Simulation summary

As measured, BaF2 (Fm-3m) has a bulk modulus of 58.06 GPa (298 K, ultrasonic). DFT (PBEsol) predicts that BaF₂ in P-62m has a bulk modulus of 69 GPa.